tetragonal Mo$_5$Si$_3$, vanadium atom occupying a molybdenum lattice site (6-fold site), 10% V substitution by HSE06 => electronic density of states near the Fermi level (within about 0.4 eV) 0.425 states/eV per atom
HfNbSeTe$_3$ (space group Pm, #6), neutral niobium vacancy (VNb), 24-atom supercell by HSE06+D3(BJ) => electronic density of states near the Fermi level (within about 0.4 eV) 0.329 states/eV per atom
TiNb3C2N2 (space group I4/mmm), neutral Nb vacancy (next to 4 C and 2 N), 32-atom cell, from the pure elements by r2SCAN+D3(BJ)-ATM+SOC => defect formation enthalpy ΔH$_f$ 3.49 eV
BaMg$_2$AuAg intermetallic (space group I4mm, #107), yttrium atom occupying a barium lattice site (YBa), 1 out of 5 by PBEsol => electronic density of states near the Fermi level (within about 0.4 eV) 0.538 states/eV per atom
B$_2$NAs (space group C2, #5), 2D form, number of layers: 1 by r2SCAN+rVV10 => ionisation energy 5.41 eV
CrPtPd$_6$ intermetallic (space group P4/mmm, #123) by PBEsol => electronic density of states near the Fermi level (within about 0.4 eV) 1.357 states/eV per atom, spin polarization near the Fermi level 30.01 %, highest spin magnetic moment among all atomic sites 2.674 μ_B
ordered MgSe$_{0.5}$Te$_{0.5}$(10-10) (space group R-3m, #166), t$_{film}$ = 10.4 Å by PBEsol => ionisation energy 4.22 eV
Ti15In6Bi2As (space group Fmmm) by PET-OMAD-S (machine-learned potential) => polycrystalline shear modulus in the Voigt-Reuss-Hill approximation 41.78 GPa, aggregate Young's modulus Y (VRH) 110.8 GPa, maximum zone-centre vibrational frequency of the computational cell 253.3 1/cm, Ti$_5$In$_2$Bi–Ti$_5$In$_2$As mixing energy (I4/mmm endmembers as reference) 6.822 meV atom⁻¹, Poisson's ratio (Voigt–Reuss–Hill average) 0.327, longitudinal sound velocity v$_l$ (polycrystalline) 4.688 km s⁻¹
AgCNS (space group C2/c), B substituting for C, 1 in 8 by HSE06 => calculated largest gap near E$_F$ 3.314 eV, calculated occupied-unoccupied gap 0.000 eV; vs measured: AgCNS (C2/c): band gap = 3.4 eV (powder, nanostructure, diffuse reflectance)
ordered AlAs$_{0.5}$Sb$_{0.5}$(010) (space group R-3m, #166), t$_{film}$ = 9.5 Å by optB88-vdW (remark: doubtful) => electronic density of states near the Fermi level (within about 0.2 eV) 0.382 states/eV per atom
Mn$_2$Ga$_3$ intermetallic (space group P4/m, #83) by PBEsol => ΔE$_f$ -0.10 eV per atom
GeSeTe (space group C2/m), sheet, 2 layers by r2SCAN+D3(BJ)+SOC => energy of cleavage 0.39 J m⁻²
Hf2TiGeO8 (space group P2), neutral Hf vacancy (site 2 of 2), 36-atom cell by vdW-DF-C09 => net spin magnetization integrated over the cell 4 μ_B, highest spin magnetic moment among all atomic sites 1.100 μ_B
TaS2 (space group R-3m), Mn substituting for Ta, 1 in 8 by r²SCAN (remark: doubtful) => net spin magnetization integrated over the cell 4.502 μ_B
scheelite-type YVO4 (space group I41/a), Pd substituting for V, 1 in 8 by r2SCAN+rVV10 => net spin magnetization integrated over the cell 1 μ_B, highest spin magnetic moment among all atomic sites 0.309 μ_B
BiSbTe3 (space group R3m), sheet, 1 layer by HSE06 => calculated bandgap 1.15 eV
Rb$_3$AuSn$_4$ intermetallic (space group Pmmn, #59) by HISS => calculated bandgap 1.10 eV
WMoSSe$_3$ (space group P2$_1$/m, #11), 2D form, number of layers: 2 by r2SCAN+D3(BJ) => ionisation energy 5.05 eV
Al$_2$GaB$_3$N$_6$(10-10) (space group P31m, #157), t$_{film}$ = 4.3 Å by r²SCAN => E$_{surf}$ 1.56 J m⁻²
hafnium titanium silicide (HfTiSi) (space group Pnma, #62), neutral silicon vacancy (VSi), 24 atoms per supercell, pure elements as reference by SevenNet-l3i5 (machine-learned potential) => defect formation enthalpy ΔH$_f$ 3.24 eV
MgNi$_3$ intermetallic (space group P-4m2, #115) by r²SCAN => electronic density of states near the Fermi level (within about 0.4 eV) 1.085 states/eV per atom
Y6ZnGeN8 (space group P-42m), neutral N vacancy (next to 3 Y and 1 Zn), 32-atom cell, from the pure elements by PBEsol => defect formation enthalpy ΔH$_f$ 2.18 eV
strontium lead telluride (SrPb$_5$Te$_6$) (space group P-31m, #162) by N12 => cell volume per atom 35.1 A^3/atom
ordered Ta$_2$W$_{2.5}$Mo$_{0.5}$(110) (space group P4/mmm, #123), t$_{film}$ = 6.8 Å by PET-MAD-S 1.6 (machine-learned potential) => E$_{surf}$ 3.11 J m⁻²
rhombohedral aluminum chloride (AlCl3) (space group R-3), 2D form, 4-layer-thick film by rVV10 (remark: doubtful: the result may have an error that comes from the set-up or the analysis) => average electron effective mass 0.72 m_e
BaBr$_2$F$_8$ (space group I-4, #82), neutral fluorine vacancy (VF) (site 3 of 4), 44-atom supercell by HSEsol => calculated occupied-unoccupied gap 2.691 eV, net spin magnetization integrated over the cell 1 μ_B, highest spin magnetic moment among all atomic sites 0.460 μ_B
Co2Pt3Cu7 (space group Cmmm) by r2SCAN+rVV10 => total magnetic moment per atom 0.40 μ_B/atom
actinium platinum iodide (AcPtI), 2D form by r²SCAN => ionisation energy 4.97 eV
HfTaSnSe6 (space group Cm), sheet, 1 layer by TM => electronic density of states near the Fermi level (within about 0.2 eV) 0.242 states/eV per atom
Ni2PtF8, (001) film, about 8 Å thick (on the ordered crystal's own axes) by PBEsol (remark: not the ground state) => highest spin magnetic moment among all atomic sites 1.623 μ_B
magnesium mercury zinc sulfide (Mg$_2$HgZnS$_4$) (space group I-42m, #121), (100) surface, t$_{film}$ = 14.2 Å by OFR2 (remark: doubtful: it includes the strain energy of another functional's geometry) => E$_{surf}$ 1.00 J m⁻²
ordered Hf$_{0.5}$Ti$_{1.5}$Al (space group P-3m1, #164), zirconium atom occupying a titanium lattice site (ZrTi) (14-fold site), 16.7% Zr substitution by WC+SOC => electronic density of states near the Fermi level (within about 0.4 eV) 0.993 states/eV per atom